Simulation summary

Formula & Space group & Case & Theory & Remark & Calculated smallest direct gap [eV] & experiment \\
\hline
Cl6 In1 Sc1 Tl2 & R3 & ε_[1-100] = +1.5%, uniaxial & DFT (LDA) & - & 2.590 & - \\
Y2O2Se & P-3m1 & - & DD-RSH-CAM & - & 3.883 & - \\
Hf1 S2 Se2 Sn1 & P3m1 & - & DFT-HSE06 & - & 1.982 & - \\
Al2 In1 N4 Sc1 & C2/m & biaxially strained by -0.8% in the (100) plane & mTASK & - & 3.046 & - \\
Cu2 Mg1 S2 Se2 Si1 & Fmm2 & - & DFT (LDA) & - & 1.149 & - \\
ordered BaS0.5Te0.5 & R3m & - & SOGGA & - & 1.751 & - \\
ZnHg3S4 & Amm2 & on the lattice of ZnHg3Se4 & DFT-HSE06 & - & 0.729 & - \\
Ag2 Cd1 Ge1 O4 & I-4 & - & DFT-HSE06 & - & 1.445 & - \\
BaCu2GeS3Se & P1 & +2% biaxial strain in the (100) plane, other dimensions held & r2SCAN+D3(BJ) & - & 1.098 & - \\
Cd1 O5 Pb1 Zr1 & P-1 & - & DFT-HSE06 & - & 2.806 & - \\
Ag2 Mg1 S4 Sn1 & P-42m & biaxially strained by -3% in the (001) plane & SOGGA & - & 0.482 & - \\
Al1 N5 Sc2 Y2 & R-3m & - & RS-DDH & - & 2.031 & - \\
gallium telluride & R-3m & ε_[11-20] = -1.5%, uniaxial & TPSS & - & 0.733 & GaTe (P63/mmc): smallest direct gap 1.45 eV (film, optical transmission) \\
cesium silver bismuth bromide & Fm-3m & pressurized to 6 GPa & DFT (LDA) & - & 2.233 & Cs2AgBiBr6 (Fm-3m): smallest direct gap 2.5 eV (film, optical absorption) \\
Nb1 O12 Rb4 Ta3 & Im-3m & - & DFT-PBEsol & - & 1.915 & - \\
As1 Bi1 O6 Sr1 & P312 & biaxially strained by +1.2% in the (0001) plane & rMGGAC & - & 2.698 & - \\
Cl6 Cs1 Pb2 Rb1 & Pmn2_1 & fixed CsRbPb2Br6 cell & DFT-PBEsol & - & 3.395 & - \\
Cl6 Hf1 Hg1 & R-3 & - & WC & - & 2.070 & - \\
Au2 Ge1 S3 & Cmc2_1 & - & DFT-HSE06 & - & 2.306 & - \\
Ag2GeTeO6 & R3 & on the lattice of Ag2SiTeO6 & DFT-HSE06 & - & 2.350 & - \\
ordered SnS0.5Se1.5 & P-3m1 & - & DFT-HSE06 & - & 1.529 & - \\
As3 B4 N1 & Pmm2 & - & HSE03 & - & 0.645 & - \\
beta-germanium nitride & P6_3/m & - & rMGGAC & - & 3.116 & - \\
Bi1 K2 Na1 & F-43m & - & DFT-HSE06 & - & 0.581 & - \\
Br1 C3 N1 & P2_1/m & pressurized to 1 GPa & r2SCAN+D3(BJ) & - & 3.684 & - \\
orthorhombic sodium tetrafluoroborate & - & pressurized to 4.5 GPa & r2SCAN-L & - & 9.455 & - \\
MgHgO2 & R-3m & - & DD-r2SCANH & - & 4.284 & - \\
H4 K1 Pt2 Rb3 & P-4m2 & uniaxially strained by -2.4% along [100], zero transverse strain & AM05 & - & 1.881 & - \\
BaRaCaSO6 & F-43m & - & DFT-HSE06 & - & 4.849 & - \\
As1 F4 K1 & C2 & - & QSGW & - & 9.847 & - \\
Cd2 Ge1 P4 Sn1 & I-4 & - & DFT-HSE06 & - & 1.410 & - \\
As1 Ga3 In1 N1 P2 & Pmm2 & biaxially strained by +3% in the (001) plane & DFT (LDA) & doubtful: the gap is so narrow that the bands may be crossed or inverted & 0.065 & - \\